Computed values

Compound  Symmetry  Theory  Longitudinal speed of sound [km/s]  Transverse speed of sound [km/s]  Debye temperature [K]  expt.
marcasite-type FeSe<sub>2</sub>  Pnnm, no. 58  BEEF-vdW  5.68  3.54  449  Debye temperature = 366 K (calorimetric, low-temperature limit)
orthorhombic Sb<sub>2</sub>Se<sub>3</sub>  -  optB86b-vdW  2.83  1.53  163  Debye temperature = 240 K (80 K)
alpha-SnS  Pnma  vdW-DF-cx  3.69  2.17  244  longitudinal speed of sound = 3.715 km/s (ultrasonic pulse echo), transverse speed of sound = 1701 m/s (ultrasonic pulse echo), Debye temperature = 270 K (orthorhombic, 80 K)
YNi<sub>2</sub>B<sub>2</sub>C  I4/mmm, no. 139  BEEF-vdW  6.73  3.44  512  Debye temperature = 533 K (single crystal, calorimetric, relaxation calorimetry)
beta-brass (CuZn)  -  PBE+D3  4.65  2.12  268  Debye temperature = 299 K
fluorite CdF<sub>2</sub>  Fm-3m, no. 225  vdW-DF2  4.66  2.13  287  longitudinal speed of sound = 4.838 km/s (fluorite, 295 K, Hill average of single-crystal constants, ultrasonic pulse), transverse speed of sound = 2.274 km/s (fluorite, 295 K, Hill average of single-crystal constants, ultrasonic pulse), Debye temperature = 321.9 K (fluorite, 295 K, from elastic constants, Hill average of single-crystal constants, ultrasonic pulse)
Hf<sub>2</sub>InC MAX phase  -  LAK  4.94  3.02  377  Debye temperature = 330 K (211 MAX phase, calorimetric)
potassium osmium oxide KOs<sub>2</sub>O<sub>6</sub>  Fd-3m, no. 227  revPBE  6.03  3.53  472  Debye temperature = 280 K (β-pyrochlore)
zinc blende AlAs  F-43m, no. 216  rVV10  5.75  3.34  380  longitudinal speed of sound = 5.7 km/s (approximate, derived from GaAs/AlAs superlattice line frequencies with elastic model, along growth axis, Raman folded acoustic phonons), Debye temperature = 416 K (single crystal)
CuFeS2  I-42d  PBE+U  4.83  2.16  268  longitudinal speed of sound = 4.72 km/s (tetragonal chalcopyrite, ceramic, 300 K, ultrasonic 5 MHz transducer), transverse speed of sound = 2.536 km/s (tetragonal chalcopyrite, ceramic, 300 K, ultrasonic 5 MHz transducer), Debye temperature = 294 K (chalcopyrite)
zinc-blende GaAs  F-43m  AM05  4.89  2.89  333  longitudinal speed of sound = 5150 m/s, or 5.15 km/s, transverse speed of sound = 3.35 km/s (single crystal, 300 K, piezoelectrically active shear mode), Debye temperature = 344 K (cubic)
lanthanum telluride La<sub>3</sub>Te<sub>4</sub>  I-43d, no. 220  revTPSS  3.65  2.01  210  Debye temperature = 205 K (calorimetric, low-temperature heat capacity)